Within HSE, monoclinic Ni₂Ge₃O₁₂C₂ (No. 12) is found to have a volume of 10.6 Å³/atom.
rhombohedral Ba₁₁Fe₆O₃₈As₈ (No. 166) was studied in r2SCAN+U, where its volume equals 16.8 Å³/atom.
monoclinic RhSiSb (No. 12) was studied in r2SCAN+rVV10, where its volume equals 19.0 Å³/atom.
Within r²SCAN, monoclinic Bi₂SnAgRb (No. 12) is found to have a volume of 35.5 Å³/atom.
rhombohedral HfNi₂O₅ (No. 155) was studied in r2SCAN+U, where its volume equals 14.5 Å³/atom.
Within r²SCAN, triclinic NbAu₂BaS₄ (No. 2) is found to have a volume of 26.0 Å³/atom.
Sc4Ni2Tl5 (P2/m) was studied in r²SCAN, where its volume equals 21.1 Å³/atom.
Within r²SCAN, GdZrO4 (P-1) is found to have a volume of 13.8 Å³/atom.
rhombohedral SnCo₂NiO₆ (No. 146) was studied in r2SCAN+U+rVV10, where its volume equals 9.8 Å³/atom.
As measured, Gd3Ga5O12 (Ia-3d) has a volume of 11.87 Å³/atom (diffraction). Within r²SCAN, trigonal GGG (No. 164) is found to have a volume of 12.1 Å³/atom.
orthorhombic Au₂SrBaAs₂ (No. 51) was studied in r2SCAN+rVV10, where its volume equals 25.7 Å³/atom.
Within r²SCAN, monoclinic ZrScAg₃Te₅ (No. 12) is found to have a volume of 28.8 Å³/atom.
Within r²SCAN, orthorhombic ScSi₃N₅ (No. 62) is found to have a volume of 11.6 Å³/atom.
trigonal Al₂N (No. 143) was studied in r²SCAN, where its volume equals 12.6 Å³/atom.
Within r²SCAN, orthorhombic Ta₆ScGe (No. 51) is found to have a volume of 18.4 Å³/atom.
Within r2SCAN+rVV10, orthorhombic bromine(I) fluoride (No. 36) is found to have a volume of 22.0 Å³/atom.